First-principles data

DFT (PBEsol) gives calcite-type VBO3 (+2.4% biaxial strain in the (0001) plane) a strain normal to the (0001) plane of -2.624 %.
r2SCAN+D3(BJ) gives trigonal Be2AsI (P3m1, no. 156) a mean electron mass of 0.40 m_e.
Experiment gives PbTe (Fm-3m) a volume of 33.90 Å³/atom (diffraction). MS2 gives rock-salt PbTe a volume of 33.4 Å³/atom.
r2SCAN+rVV10 gives monoclinic Sr2SiN2Cl2 (C2/m, no. 12) (remark: without LO-TO splitting) a top optical phonon of 1286 cm-1.
In the lab, ZnO (P63mc) shows an electronic permittivity of 3.75 (wurtzite). DFT (LDA) predicts that B4 ZnO (remark: doubtful) has a mean electronic relative permittivity of 5.337.
PET-MAD-S 1.6 (machine-learned potential) predicts that rhombohedral CuTlO2 (R-3m, no. 166) has a volume of 12.2 Å³/atom.
HSE06@PBE predicts that rock-salt MgS (Fm-3m, no. 225) (+0.75% biaxial strain in the (111) plane) has a theoretical smallest direct gap of 4.798 eV.
In experiments on VSi2 (P6422), the volume is 12.82 Å³/atom (diffraction). MACE-MPA-0 (machine-learned potential) gives hexagonal VSi2 a volume of 12.6 Å³/atom.
PBE+U gives tetragonal Bi2FeAlO6 (P4/mmm, no. 123) (at 12 GPa) (remark: doubtful) a largest spin moment on one atom of 4.120 μB.
DFT (PBEsol) predicts that orthorhombic ZrSbS2 (Pmm2, no. 25) has a density of states within about 0.2 eV of the Fermi level of 0.569 states/eV per atom and a mean Fermi velocity of 3.846 10⁵ m/s.
DFT (PBE) gives Ga4Bi3P (P-43m) a density of 6.495 g/cm³, a mean distance to the nearest neighbour of 2.589 Å, a lattice constant a of 6.210 Å and a mean distance from the Bi site to its 4 nearest neighbours of 2.764 Å.
DFT (PBE) predicts that monoclinic Mg2Ni (C2/m, no. 12) (at 20 GPa) has a density of states within about 0.4 eV of the Fermi level of 0.348 states/eV per atom and an enthalpy relative to the P6222 structure of 416.3 meV/atom.
DFT (PBE) gives orthorhombic Y2Zr3Al3 (Amm2, no. 38) (+1% biaxial strain in the (010) plane) a density of states within about 0.2 eV of the Fermi level of 0.861 states/eV per atom, an energy relative to the unstrained cell of 0.832 meV/atom and a mean in-plane stress, positive in tension of 0.589 GPa.
DFT (PBE) predicts that hcp Au (P63/mmc, no. 194) (+1% biaxial strain in the (11-20) plane, other dimensions held) has an energy relative to the unstrained cell of 2.684 meV/atom and a mean in-plane stress, positive in tension of 2.452 GPa.
EAM (force field) gives orthorhombic Fe4Co2PtNi (Amm2, no. 38) (-1.2% uniaxial strain along [100]) (remark: doubtful: it relaxed to a cell whose proportions differ from the given one's by over 8%) an energy relative to the unstrained cell of 0.433 meV/atom and a uniaxial stress, positive in tension of -1.010 GPa.
DFT (r2SCAN) predicts that tetragonal Ti2HgC2 (P4mm, no. 99) has a theoretical band gap of 0.00 eV.
DFT (PBE) gives hexagonal ordered Sn0.5Ge0.5 (P63mc, no. 186) (+1.2% uniaxial strain along [0001]) a theoretical band gap of 0.00 eV.
vdW-DF-cx predicts that orthorhombic Ba5P4 (Pnma, no. 62) (+0.8% uniaxial strain along [001]) has a theoretical smallest direct gap of 1.049 eV.
DFT (PBE) gives tetragonal La2FeAlO6 (P4/mmm, no. 123) a volume of 11.3 Å³/atom.
DFT (PBE) predicts that rhombohedral B2NP (R3m, no. 160) (Pm order with 50% unlike pairs) has a lattice constant a of 2.940 Å, a lattice constant c of 14.30 Å, a density of 3.118 g/cm³ and a mean distance to the nearest neighbour of 1.694 Å.
DFT (LDA) gives rhombohedral GaInAsSb (R3m, no. 160) (+3% uniaxial strain along [0001]) a volume of 28.1 Å³/atom.
DFT (PBEsol) predicts that monoclinic Cu3In2AlO6 (C2/m, no. 12) (+1% uniaxial strain along [100]) has a longest distance from O to its first shell of neighbours of 2.181 Å and a mean transverse strain of -0.388 %.
PBE+D3(BJ) gives HfMoS4 (Pm) (on the lattice of WMoS4) a density of states within about 0.2 eV of the Fermi level of 0.494 states/eV per atom.
Experiment gives AlPO4 (P3121) a volume of 12.86 Å³/atom (diffraction). DFT (PBE) gives tetragonal AlPO4 (I-4, no. 82) a volume of 15.8 Å³/atom.